Calculated properties

| Crystal | Symmetry | System | Theory | Result | experimental value |
|---|---|---|---|---|---|
| Pb2OF2 | P42/nmc | - | PBEsol | ρ 8.202 g/cm3; average distance from each atom to its closest neighbor 2.352 Å; cell length a 8.155 Å; length of lattice vector c 5.704 Å; mean distance d_avg of the 6 nearest atoms from the Pb site 2.480 Å | density 8.16 g/cm³ (single crystal, measured density), a = 8.155, c = 5.722 Å (diffraction) |
| monoclinic cobalt diselenide | No. 12 | at 9 gigapascals | HISS | atomic volume 16 Å^3/atom | CoSe2 (Pa-3) at ambient pressure: volume 16.76 Å³/atom (diffraction) |
| orthorhombic CdZr3O | No. 63 | - | r2SCAN | Debye temperature derived from elastic moduli 389.6 K | - |
| monoclinic ordered Cu2GeTe0.5S0.5Se2 | No. 8 | -3% biaxial strain in (010), no Poisson relaxation | r2SCAN | energy relative to the unstrained structure 21.46 meV atom⁻¹; average in-plane stress (tensile positive) -5.388 GPa | - |
| rhombohedral Pb3GeSi10 | No. 160 | - | r2SCAN-L | electronic density of states near the Fermi level (within about 0.4 eV) 0.122 states/eV per atom | - |
| monoclinic dibismuth tritelluride | No. 12 | at 2 gigapascals | rev-vdW-DF2 | cell length a 15.49 Å; b lattice parameter 4.296 Å; length of lattice vector c 9.632 Å; ρ 8.315 g/cm3; average distance from each atom to its closest neighbor 2.992 Å; shortest Bi–X distance (X in the first shell) 2.975 Å | Bi2Te3 (tellurobismuthite, R-3m) at ambient pressure: density 7.65 g/cm³ |
| NiAs-type aluminium arsenide | - | ε_biax = +1% in the (0001) plane | mBEEF | electronic density of states near the Fermi level (within about 0.2 eV) 0.121 states/eV per atom; energy relative to the unstrained structure 2.192 meV atom⁻¹; average in-plane stress (tensile positive) 2.076 GPa | - |
| davemaoite (monocalcium silicate) | No. 221 | - | PBEsol | enthalpy of formation -3.0 eV atom⁻¹ | CaSiO3 (pseudo-wollastonite): formation enthalpy -377.4 kcal/mol, or -3.273 eV/atom |